Calculated properties

crystal; symmetry; system; functional; remark; maximum zone-center phonon frequency (no LO-TO splitting) [1/cm]; measured
TaWTi; Amm2; -; EAM (force field); without LO-TO splitting; 288; -
Ca3S2Te; P-3m1; -2.25% biaxial strain in the (0001) plane; PET-OMat-S (machine-learned potential); without LO-TO splitting; 299; -
L12 ZrAl3; Pm-3m; -; HISS+SOC; without LO-TO splitting; 338; -
wolframite InTaO₄; -; -; DFT (PBEsol); without LO-TO splitting; 802; highest zone-centre phonon 829 cm⁻¹ (powder, Raman scattering)
rhombohedral Al₆Si₅; R-3c; -; DFT (r2SCAN); without LO-TO splitting; 427; -
trigonal VMn₃Sn₂C₂; P3m1; constrained to the VMn₃Ga₂C₂ lattice; DFT (r2SCAN); without LO-TO splitting; 692; -
monoclinic InGaTe₃; P2₁/m; -; MACE-MPA-0+D3(BJ) (machine-learned potential); without LO-TO splitting; 214; -
FrRbAg2Te2; P-3m1; at 3 GPa; DFT (PBEsol); without LO-TO splitting; 161; -
MoN2F4; P-1; -1.6% uniaxial strain along [100]; rVV10; without LO-TO splitting; 2321; -
tetragonal YPt₂Si₂; I4/mmm; -; DFT (PBEsol); without LO-TO splitting; 458; -
rhombohedral ScSI; R-3m; -; optB88-vdW; without LO-TO splitting; 312; -
orthorhombic Ba₂Bi₃; Immm; -1% isotropic strain within the (001) plane; MACE-MPA-0 (machine-learned potential); without LO-TO splitting; 96; -
tetragonal VRu₂Zn; P4/mmm; P = 16 GPa; hybrid DFT (HSE06); without LO-TO splitting; 322; -
tetragonal Pd₂InTi; P4/mmm; -; HISS; without LO-TO splitting; 245; -
tetragonal TaRh₂Al₃; P4mm; -; DFT (PBEsol); without LO-TO splitting; 387; -
tetragonal CdGeBi₂; I-42d; -; PET-OMAD-S (machine-learned potential); without LO-TO splitting; 180; -
rhombohedral Ti₃Mo₃PtAl; R3; -; PET-MAD-S 1.6 (machine-learned potential); without LO-TO splitting; 329; -
Ti2MoAl; P42/mmc; -; PET-OMAD-S (machine-learned potential); without LO-TO splitting; 327; -
monoclinic AuPS₂; Cm; uniaxial [001] strain of +0.8%; PET-OMAD-S+D3(BJ) (machine-learned potential); without LO-TO splitting; 625; -
tetragonal AgZnPO₄; I-4; -; DFT (r2SCAN); without LO-TO splitting; 1020; -
trigonal Cd₂Zn₄S₃Se₃; P3m1; +1% isotropic strain within the (10-10) plane; hybrid DFT (HSE06); without LO-TO splitting; 318; -
monoclinic RuAsTe; P2₁/c; -; MACE-MPA-0 (machine-learned potential); without LO-TO splitting; 275; -
orthorhombic BaSn₂O₃; Imma; -; DFT (PBEsol); without LO-TO splitting; 571; -
AgBS2; P21; -; PET-OMAD-S (machine-learned potential); without LO-TO splitting; 893; -